Bi2InSbSe6 (Pm, #6) | LDA | atomic volume 27.8 Å³/atom
ordered AlP0.4As0.2Sb0.4 (R3m, #160) | PBEsol | atomic volume 24.2 Å³/atom
CsLiMgTe2 (I-4m2, #119) | PET-MAD-S 1.6+D3(BJ) (machine-learned potential) | atomic volume 32.7 Å³/atom
Co2PdSn4 (R-3m, #166), +0.75% isotropic strain within the (0001) plane | PBEsol | atomic volume 18.6 Å³/atom
Mg2AgAlSe4 (I-42m), +2.4% biaxial strain in the (001) plane | r2SCAN | atomic volume 25.7 Å³/atom
Ba5In (P4/mmm, #123), +1.2% isotropic strain within the (100) plane | MACE-MPA-0 (machine-learned potential) | atomic volume 55.6 Å³/atom
AlAsO4 (Cmmm) | OFR2 | atomic volume 9.1 Å³/atom [expt.: AlAsO4 (P3121): volume 13.63 Å³/atom (293 K, diffraction)]
ordered InSi0.5Ge0.5O3 (P31m, #157) | WC | atomic volume 14.3 Å³/atom